Calculated properties

tetragonal HgBrI in #115; PET-MAD-S 1.6+D3(BJ) (machine-learned potential) (remark: without LO-TO splitting); highest zone-center phonon 145 cm-1 [experimental value: HgBrI (alloy, Cmc21): highest zone-centre phonon 226 cm⁻¹ (Raman spectroscopy)]
BCT-ZnO; HSE06@PBE; calculated band gap 2.6 eV [experimental value: ZnO (P63mc): band gap 3.4 eV]
WSTe in R3m, R3m order with 55% unlike pairs; r²SCAN+rVV10 (remark: doubtful: it includes the strain energy of another functional's geometry); formation energy -0.5 eV/atom
orthorhombic Ba2LaCu3O7, +3% biaxial strain in the (001) plane, other dimensions held; r²SCAN; mean in-plane stress, positive in tension 8.529 GPa
monoclinic ordered Sn0.5Si0.5O2 in #3, +1.5% uniaxial strain along [100]; GGA-PBEsol; electron effective mass 0.46 m_e
InAlBi2 in P3m1; rSCAN; formation energy 0.0 eV/atom
monoclinic ordered Ge0.25Si0.75O2 in #10; rigid-ion Morse (force field); volume 9 Å³/atom
hexagonal Sn in #194, +0.8% biaxial strain in the (11-20) plane; GGA-PBEsol; strain normal to the (11-20) plane -0.556 %
Ag2ZnSnO4 in P-3m1; MACE-MPA-0 (machine-learned potential) (remark: without LO-TO splitting); highest zone-center phonon 537 cm-1
Sn4SiGe5 in Imm2, -1.5% uniaxial strain along [010]; GGA-PBE; calculated band gap 0.0 eV
GeSnSe4 in Imma; r²SCAN; volume 25 Å³/atom
tetragonal SnBi2Te4 in #119; GGA-PBE; volume 36 Å³/atom
monoclinic CoPt2NiSi4 in #6, -1% uniaxial strain along [001]; GGA-PBEsol; longest distance from Co to its first shell of neighbours 2.407 Å; mean transverse strain 0.335 %
rhombohedral BiSbTe3 in #160, at 4 GPa; GGA-PBEsol; change in volume -5.955 %
tetragonal Nb2O5 in #139; PW91; calculated smallest direct gap 0.835 eV [experimental value: Nb2O5 (orthorhombic T-phase, Pbam): band gap 3.42 eV (powder, UV-vis spectroscopy)]
GeSi2N4 in Cc; SevenNet-l3i5 (machine-learned potential); volume 10 Å³/atom
rhombohedral LiBiHf2O6 in #146; GGA-PBEsol; hole mass (harmonic mean over directions) 2.241 m_e
MoSeTe in P-6m2, +2.4% biaxial strain in the (0001) plane, other dimensions held; HSE03; calculated band gap 0.5 eV
rutile RuO2, at 3 GPa; GGA-PBE; volume 11 Å³/atom [experimental value: RuO2 (P42/mnm) at ambient pressure: volume 10.46 Å³/atom (diffraction)]
cubic BaPbCrNbO6 in #216; PBE+U; largest spin moment on one atom 2.635 μB
ilmenite-type LiNbO3 in #148, -2.25% biaxial strain in the (0001) plane; HSE06@PBE; calculated smallest direct gap 5.884 eV [experimental value: unstrained LiNbO3 (R3c): smallest direct gap 4.3 eV (single crystal, 298 K, direct transition)]
cubic TiSiO4 in #216; GGA-PBE; electron effective mass 3.84 m_e
cubic HfTa3C4 in #221; GGA-PBE; density 13.89 g/cm³; mean distance to the nearest neighbour 2.257 Å; lattice constant a 4.514 Å; mean distance from the Hf site to its 6 nearest neighbours 2.257 Å
L12 NbZn3; GGA-PBE; bulk modulus 124 GPa
Ti4Nb4Si5Ge3 in Pm, +0.75% uniaxial strain along [100]; revTPSS; density of states within about 0.4 eV of the Fermi level 0.534 states/eV per atom
hexagonal TaPI in #187, P-6m2 order with 5% unlike pairs; r²SCAN+D3(BJ); density 8.031 g/cm³; mean distance to the nearest neighbour 2.634 Å; lattice constant a 3.536 Å; lattice constant c 25.89 Å
Hf4Co7Ge6 in Im-3m; r²SCAN; volume 14 Å³/atom
monoclinic YSc2AlN4 in #5, +1.5% biaxial strain in the (100) plane, other dimensions held; GGA-PBEsol; mean distance to the nearest neighbour 2.172 Å; shortest distance from Sc to its first shell of neighbours 2.151 Å; longest distance from Sc to its first shell of neighbours 2.356 Å
pyrochlore Lu2Hf2O7 in #227; GGA-PBEsol; electron effective mass 0.50 m_e
hexagonal BN in #194, +0.5% biaxial strain in the (0001) plane; HSE06@PBE; calculated smallest direct gap 4.881 eV [experimental value: BN (hexagonal (layered), P63/mmc): smallest direct gap 6.42 eV (film, 300 K, photocurrent excitation spectroscopy)]
WC-type MoN in P-6m2; DFT-LDA; formation energy -0.8 eV/atom [experimental value: MoN (phase not stated): formation enthalpy -70 kJ/mol]
rhombohedral MgLa2MoO6 in #148; PBE+U; magnetic moment 0.2 μB/atom